{"formula": "Sr2Pd9Sn4", "sg": "P-3m1", "xc": "DFT (r2SCAN)", "interband ε2 (0.5 eV)": 73, "interband ε2 (0.75 eV)": 28, "interband ε2 (1 eV)": 19, "interband ε2 (1.25 eV)": 14, "interband ε2 (1.5 eV)": 12, "interband ε2 (2 eV)": 8.5}
{"formula": "ThCr2Si2-type PrNi2As2", "sg": "I4/mmm", "xc": "DFT (r2SCAN)", "energy of formation [eV/atom]": -0.9}
{"formula": "triclinic C16H19BrO3", "sg": "No. 2", "xc": "r2SCAN+rVV10", "energy above hull [meV/atom]": 158, "cohesive energy [eV/atom]": 4.77, "density [g/cm³]": 1.61}
{"formula": "Ti2Pd2In", "sg": "P42/mnm", "xc": "DFT (r2SCAN)", "quadrupole coupling size (In) [MHz]": 197, "highest NQR line (In) [MHz]": 32.8}
{"formula": "tetragonal ZnCuBr4", "sg": "No. 82", "xc": "r2SCAN+rVV10", "hole mass (in the ab plane) [m_e]": 2.2, "hole mass (along c) [m_e]": 3.4}
{"formula": "HfNb11", "sg": "Cmmm", "xc": "DFT (r2SCAN)", "interband ε2 (3 eV)": 18, "interband ε2 (5 eV)": 18}
{"formula": "SrGaGe", "sg": "P3m1", "xc": "DFT (r2SCAN)", "field gradient Vzz (Sr) [×10²¹ V/m²]": 1.74, "field gradient's asymmetry (Sr)": 0.00, "quadrupole coupling size (Sr) [MHz]": 12.8, "highest NQR line (Sr) [MHz]": 2.14, "field gradient Vzz (Ga) [×10²¹ V/m²]": 0.21, "field gradient's asymmetry (Ga)": 0.00}
{"formula": "monoclinic MoVNb3", "sg": "No. 12", "xc": "DFT (r2SCAN)", "resistivity times mean free path along worst axis [×10⁻¹⁶ Ω m²]": 13.8}
{"formula": "CrNi12Zn3", "sg": "P4/mmm", "xc": "DFT (r2SCAN)", "nearest neighbours (Cr–Ni) [Å]": 2.48, "nearest neighbours (Ni–Ni) [Å]": 2.48, "nearest neighbours (Ni–Zn) [Å]": 2.49}
{"formula": "NaV2AsO8", "sg": "C2/m", "xc": "DFT (r2SCAN)", "calculated least direct gap [eV]": 3.10}
{"formula": "anti-CdCl2-type cesium oxide", "sg": "No. 166", "xc": "r2SCAN+rVV10", "energy of formation [eV/atom]": -1.2, "experiment": "formation enthalpy = -345.9 kJ/mol (298 K, thermochemical tables)"}
{"formula": "Ba5Mg2Sb5F", "sg": "Cmcm", "xc": "r2SCAN + SOC", "r2SCAN gap with the coupling [eV]": 0.06}
{"formula": "triclinic Mo2MnF12", "sg": "No. 2", "xc": "r2SCAN+U+rVV10", "quadrupole coupling size (Mo) [MHz]": 6.96, "highest NQR line (Mo) [MHz]": 2.04}
{"formula": "tetragonal Ga7AgCa2", "sg": "No. 99", "xc": "DFT (r2SCAN)", "states at the Fermi level [per eV per atom]": 0.22}
{"formula": "YCu2GaAl", "sg": "P4/nmm", "xc": "DFT (r2SCAN)", "reflectance (450 nm) [%]": 45, "reflectance (550 nm) [%]": 42, "reflectance (633 nm) [%]": 66, "reflectance (650 nm) [%]": 69}
{"formula": "hexagonal Co3W2P", "sg": "No. 194", "xc": "DFT (r2SCAN)", "absorption of a small sphere in water (400 to 700 nm) [μm²/μm³]": 10, "absorption of a small sphere in water (700 to 1350 nm) [μm²/μm³]": 3.2}
{"formula": "rhombohedral InCd2BiO6", "sg": "No. 146", "xc": "DFT (r2SCAN)", "nearest neighbours (Bi–O) [Å]": 2.10, "nearest neighbours (In–O) [Å]": 2.13, "nearest neighbours (Cd–O) [Å]": 2.23}
{"formula": "orthorhombic HgAg2SiO4", "sg": "No. 42", "xc": "DFT (r2SCAN)", "field gradient Vzz (Ag) [×10²¹ V/m²]": 7.37, "field gradient's asymmetry (Ag)": 0.90, "field gradient Vzz (Si) [×10²¹ V/m²]": 1.48, "field gradient's asymmetry (Si)": 0.85}
{"formula": "rhombohedral Ga2Zn3", "sg": "No. 166", "xc": "DFT (r2SCAN)", "nearest neighbours (Zn–Zn) [Å]": 2.72, "nearest neighbours (Ga–Ga) [Å]": 2.77}
{"formula": "orthorhombic Ru5WTi6", "sg": "No. 71", "case": "Ru-99 Mossbauer data", "xc": "DFT (r2SCAN)", "mean isomer shift against Ru metal [mm/s]": 0.04}
{"formula": "orthorhombic cesium tetrachloroferrate(III) (CsFeCl4)", "sg": "No. 62", "xc": "r2SCAN+U+rVV10", "mean spins with what they induce (Fe) [μB]": 5}
{"formula": "CsYbGaS3", "sg": "Cmcm", "xc": "r2SCAN+rVV10", "site moments (Yb) [μB]": 0.16}
{"formula": "Zr2RhIr", "sg": "Pm", "xc": "DFT (r2SCAN)", "remark": "metallic, and in good metals electrons carry most of the heat", "bulk over shear modulus": 4.68, "longitudinal sound speed [km/s]": 4.51, "transverse sound speed [km/s]": 1.84, "mean sound speed [km/s]": 2.08, "Debye temperature [K]": 236, "minimum lattice thermal conductivity [W/(m K)]": 0.66}
{"formula": "hexagonal CmPtAs", "sg": "No. 187", "xc": "DFT (r2SCAN)", "formation energy with spin-orbit coupling [eV/atom]": -1.234, "states at Fermi level with spin-orbit coupling [per eV per atom]": 0.27}
{"formula": "tetragonal Ru2CoV3", "sg": "No. 123", "xc": "DFT (r2SCAN)", "volume [Å³/atom]": 13}
{"formula": "cubic MoNaK2F6", "sg": "No. 225", "xc": "r2SCAN+U", "bulk modulus [GPa]": 48}
{"formula": "trigonal LaCaN", "sg": "No. 156", "xc": "r2SCAN+rVV10", "nearest neighbours (La–N) [Å]": 2.46, "nearest neighbours (Ca–N) [Å]": 2.55}
{"formula": "monoclinic KMnF4·H2O", "sg": "No. 15", "xc": "hybrid DFT (HSE06)", "calculated least direct gap [eV]": 3.77}
{"formula": "orthorhombic Au3PtLa2", "sg": "No. 25", "xc": "DFT (r2SCAN)", "states at Fermi level with spin-orbit coupling [per eV per atom]": 0.60}
{"formula": "tetragonal C10H6CuN4NiS4", "sg": "No. 131", "xc": "r2SCAN+rVV10", "hydrostatic bulk modulus [GPa]": 23.7}
{"formula": "tetragonal FeMnCaAs2", "sg": "No. 119", "xc": "DFT (r2SCAN)", "electrons per atom (filled shells, Mn 3d)": 5.7, "band centre from the Fermi level (filled shells, Mn 3d) [eV]": -2.81, "electrons per atom (filled shells, Fe 3d)": 6.7, "band centre from the Fermi level (filled shells, Fe 3d) [eV]": -2.99, "electrons per atom (filled shells, As 4s)": 1.7, "band centre from the Fermi level (filled shells, As 4s) [eV]": -11.36}
{"formula": "triclinic C18H16N2", "sg": "No. 2", "xc": "r2SCAN + SOC", "valence spin splitting [meV]": 0.00, "valence spin splitting coefficient α [eV Å]": 0.00, "conduction spin splitting [meV]": 0.00, "conduction spin splitting coefficient α [eV Å]": 0.00}